When the point defect Cl_S (site 1 of 3) in AlBa2LiS4 (P21/m, monoclinic) (1/16 substitution) is calculated with GGA-PBEsol, the calculated widest gap in the density of states around EF is 2.143 eV and the calculated HOMO-LUMO gap is 0.000 eV.

When the (100) AgIrMoW surface (Pmma, orthorhombic) (t_film = 8.9 Å) is calculated with HSE06, the work function is 4.9 eV.

We ran r²SCAN on the point defect Vac_Pd^0 in Mg5Pd (P4/mmm, tetragonal) (24-atom supercell, Pd-rich conditions) and found that its formation energy E_f is 1.8 eV.

We ran r²SCAN on the point defect O_i^0 in AgAu2 (I4/mmm, tetragonal) (cell size N_atoms = 27) (remark: doubtful) and found that its density of states within about 0.4 eV of the Fermi energy is 0.224 states/eV per atom.

When the point defect Vac_Mg^0 (site 2 of 3) in CaMg5Se6 (C2/m, monoclinic) (relative to the pure elements, supercell of 36 atoms) is calculated with SG4 (remark: doubtful: it includes the strain energy of another functional's geometry), the formation energy E_f is 4.4 eV.

We ran MACE-MPA-0 (machine-learned potential) on Co6Ir6MoTa2W (Imm2, orthorhombic) and found that its polycrystalline shear modulus in the Voigt-Reuss-Hill approximation is 137.9 GPa, its Young's modulus (Voigt–Reuss–Hill average) is 358.1 GPa, its Γ-point frequency of the computational cell's topmost phonon branch is 232.5 cm⁻¹, its alloy formation enthalpy from the Amm2 parent compounds TaWIr3Co3 and TaMoIr3Co3 is 0.712 meV/atom, its VRH Poisson's ratio is 0.298 and its longitudinal wave velocity of the polycrystalline aggregate is 5.398 km s⁻¹.

We ran r²SCAN on the point defect Vac_Mg^0 (site 3 of 3) in Hg2Mg3Te6Zn (P3m1, trigonal) (cell size N_atoms = 36) (remark: doubtful: the moment doesn't fit the electron count, so bands are partly filled on this k-mesh) and found that its calculated widest gap in the density of states around EF is 0.517 eV and its calculated HOMO-LUMO gap is 0.000 eV.

We ran LDA on As substituting for S in Sc2GeS (R-3m) (1 in 7) (remark: doubtful: it includes the strain energy of another functional's geometry) and found that its energy of substitution is 1.7 eV.

We ran DSH on the point defect Cl_O in ILaNa2O6 (R-3, rhombohedral) (1/18 substitution) and found that its calculated widest gap in the density of states around EF is 3.242 eV, its calculated HOMO-LUMO gap is 3.242 eV, its net spin magnetisation per cell is 1 Bohr magnetons and its largest local spin magnetic moment μ_spin is 0.197 Bohr magnetons.

We ran HSE06 on the (010) AuBaBiPtSb surface (P21/m, monoclinic) (t_film = 4.8 Å) and found that its work function is 3.2 eV.

We ran r2SCAN+SOC on the point defect Zr_Sn in rutile stannic oxide (P42/mnm, tetragonal) (x_Zr = 25%) and found that its calculated widest gap in the density of states around EF is 2.522 eV and its calculated HOMO-LUMO gap is 2.522 eV. When undoped SnO2 (tetragonal, P42/mnm) is measured, the band gap is 3.54 eV (300 K).

We ran r²SCAN on the point defect In_Ge in double perovskite GeLa2MgO6 (1/4 substitution) and found that its lattice parameter a is 5.584 angstrom, its unit cell dimension c is 13.46 angstrom, its average nearest-neighbor distance at the 6-coordinate dopant site is 2.097 angstrom and its change in average atomic volume is 3.288 %.

When La substituting for Y in Y2AgNi3Ge4 (C222) (1 in 6) is calculated with GGA-PBEsol, the density of states within about 0.4 eV of the Fermi energy is 0.491 states/eV per atom.

We ran r2SCAN+D3(BJ)-ATM on a neutral Kr interstitial in NaGeP (P3m1) (72-atom cell, from the pure elements) and found that its formation energy E_f is 2.8 eV.

When vanadium at the Ti position (site 1 of 2) in GePt3Si2Ti3 (Imm2, orthorhombic) (1/12 substitution) is calculated with GGA-PBEsol, the net spin magnetisation per cell is 0.927 Bohr magnetons and the largest local spin magnetic moment μ_spin is 0.853 Bohr magnetons.

When the point defect Zn_As in AsAu2Ba2Sn (P-6m2, hexagonal) (1/4 substitution) is calculated with HSE06, the density of states within about 0.4 eV of the Fermi energy is 0.355 states/eV per atom.

We ran HSE06 on BiS6Sb3 (P21/m, monoclinic) and found that its calculated band gap Eg is 1.1 eV.

When a (0001) slab of CuPt2 (approx. thickness 13 Å, Ni instead of the outermost Pt) is calculated with GGA-PBEsol, the spin polarization ratio near the Fermi energy is -63.45 % and the largest local spin magnetic moment μ_spin is 0.664 Bohr magnetons.

We ran r²SCAN on the point defect Vac_Rh^0 in PtRh2Zr5 (Fmmm, orthorhombic) (cell size N_atoms = 32) and found that its mean outward relaxation of the nearest neighbours around the defect is -0.117 angstrom and its greatest distance moved by any host atom is 0.815 angstrom.

When the (001) BiInS3 surface (Pnma, orthorhombic) (t_film = 13.0 Å) is calculated with PET-MAD-S 1.6 (machine-learned potential), the surface energy σ is 0.1 J/m^2.

When the (110) chalcopyrite lithium aluminum ditelluride surface (t_film = 6.7 Å) is calculated with r²SCAN, the surface energy σ is 0.4 J/m^2.

When the (001) surface of Li2O (P42/mnm) (9.2 Å film) is calculated with HSE06, the calculated band gap Eg is 4.4 eV. Measurements on bulk Li2O (Fm-3m) find an optical gap of 6.6 eV (optical absorption).

We ran r2SCANh on the point defect S_Se in chalcopyrite copper aluminium diselenide (1/16 substitution) and found that its calculated widest gap in the density of states around EF is 2.234 eV and its calculated HOMO-LUMO gap is 2.234 eV. Experimentally, undoped CuAlSe2 (I-42d) has a band gap of 2.67 eV (direct).

We ran HSE06 on the (100) surface of MoRh4Pt4 (I4/mmm) (12.2 Å film) and found that its calculated band gap Eg is 0.0 eV.

We ran GGA-PBEsol on the point defect Re_Si (site 1 of 2) in silicon dioxide (SiO2) (C2/c, monoclinic) (1/18 substitution) and found that its energy of substitution is 7.8 eV.

When the point defect Vac_Pd^0 (12-fold site) in Pd5SnY (P4/mmm, tetragonal) (relative to the pure elements, supercell of 28 atoms) is calculated with mBEEF (remark: doubtful: it includes the strain energy of another functional's geometry), the formation energy E_f is 1.7 eV.

When a sheet of Bi3S4 (R-3m) (2 layers) is calculated with HSE06+D3(BJ), the density of states within about 0.2 eV of the Fermi energy is 0.286 states/eV per atom.

When CNbTi (R3m, rhombohedral) is calculated with vdW-DF-C09, the density of states within about 0.4 eV of the Fermi energy is 0.736 states/eV per atom.

When a (110) slab of CaIn4Zn (slab thickness of about 13 Å, indexed in the ordered cell, Ca atoms nearest the surface replaced with Li) is calculated with LDA, the work function is 3.9 eV.

When the (100) surface of FrRb4H5 (Immm) (6.4 Å film) is calculated with HSE06, the film thickness measured between the outermost atomic centers is 4.520 angstrom and the minimum nearest-neighbour distance is 2.881 angstrom.

When CrRh4 (I4/m, tetragonal) is calculated with rVV10, the net magnetization is 0.2 Bohr magnetons per atom.

We ran r2SCAN+rVV10 on the point defect Si_N in AuLi7N2 (Cmmm, orthorhombic) (1/12 substitution) and found that its energy of substitution is 2.2 eV.